{"compound": "fluorite CdF₂", "method": "PBE0", "Debye temperature [K]": 317, "experimental value": "Debye temperature = 322.7 K (fluorite, 295 K, from elastic constants, Hill average of single-crystal constants, ultrasonic pulse)"}
{"compound": "Bi4O3(BO3)2", "space_group": "P21/c", "method": "LDA", "formation energy [eV/atom]": -1.93}
{"compound": "3R-CuGaO₂", "method": "HSEsol", "formation energy [eV/atom]": -1.50}
{"compound": "rock-salt NaF", "method": "r2SCANh", "remark": "of the electrons alone, at long wavelengths", "refractive index (RI)": 1.34, "birefringence Δn": 0.000, "experimental value": "refractive index = 1.3319 (at 405 nm)"}
{"compound": "Na₂In₂GeS₆", "space_group": "#9", "method": "HSE06+D3", "formation energy [eV/atom]": -0.89}
{"compound": "Ba₂In₂Se₅", "space_group": "#61", "method": "revPBE+D3", "cell volume per atom [Å³ per atom]": 30.0, "experimental value": "volume = 30.57 Å³/atom (diffraction)"}
{"compound": "ThRh₃", "space_group": "#221", "method": "RPBE", "formation energy [eV/atom]": -0.71, "experimental value": "formation enthalpy = -321.7 kJ/mol (cubic, 298 K)"}
{"compound": "langasite-type Ca₃Ga₃TaSi₂O₁₄", "method": "r2SCAN", "c-axis lattice parameter [Å]": 4.981, "experimental value": "a = 8.098, c = 4.977 Å (single crystal, 100 K, single-crystal X-ray diffraction)"}